formula & symmetry & observed & method & remark & result \\
\hline
cubic Mg$_{2}$Si & - & highest zone-centre phonon = 267 cm⁻¹ (at 300 K) & r²SCANh & without LO-TO splitting & highest zone-center phonon 286 cm⁻¹ \\
V5Ge3 & I4/mcm & a = 9.55, c = 4.83 Å (W5Si3 type) & PBE & - & lattice constant a 9.576 Å; lattice constant c 4.843 Å \\
B2 IrSc & - & volume = 16.48 Å³/atom (diffraction) & rVV10 & - & volume 17.2 Å³ per atom \\
Ruddlesden-Popper Sr2TiO4 & I4/mmm & - & RPBE & - & highest phonon at Γ with LO-TO splitting 657 cm⁻¹ \\
CuNb3O8 & P21/c & - & PBEsol & - & formation energy -2.39 eV per atom \\
β-Ag$_{2}$MoO$_{4}$ & - & highest zone-centre phonon = 873 cm⁻¹ (powder, micro-Raman) & PBE & without LO-TO splitting & highest zone-center phonon 832 cm⁻¹ \\
HgIn$_{2}$Se$_{4}$ & I-4 & volume = 28.00 Å³/atom (diffraction) & LAK & - & volume 31.1 Å³ per atom \\
MnPS$_{3}$ & C2/m & - & rVV10 & - & formation energy -0.40 eV per atom \\
Hf3Ge2 & P4/mbm & - & r²SCAN-L & - & volume 18.8 Å³ per atom \\
BrOTi & Pmmn & optical gap = 2.0 eV (roughly, between 4 and 300 K, by optical transmittance, on a single crystal) & r²SCAN0 & - & calculated band gap 3.43 eV \\
orthorhombic PdS2 & Pbca & a = 5.46, b = 5.541, c = 7.531 Å (powder, on the paper's own axes) & SCAN & - & lattice constant a 5.461 Å; lattice constant b 5.549 Å; lattice constant c 7.892 Å \\
Ag$_{2}$KS$_{4}$Sb & I-42m & volume = 25.01 Å³/atom (diffraction) & PBEsol & - & volume 24.7 Å³ per atom \\
SiB6 & Pm-3m & volume = 10.06 Å³/atom (diffraction) & PBEsol & - & volume 9.9 Å³ per atom \\
F$_{3}$In & R-3c & a = 5.41, c = 14.377 Å (diffraction) & revPBE & - & lattice constant a 5.753 Å; lattice constant c 14.645 Å \\
Nb3Au & Pm-3n & Debye temperature = 280 K (A15, calorimetric) & optB86b-vdW & - & longitudinal speed of sound 4.99 km/s; transverse speed of sound 2.39 km/s; Debye temperature 298 K \\
BrLaO & P4/nmm & volume = 21.07 Å³/atom (diffraction) & vdW-DF3-opt2 & - & volume 21.0 Å³ per atom \\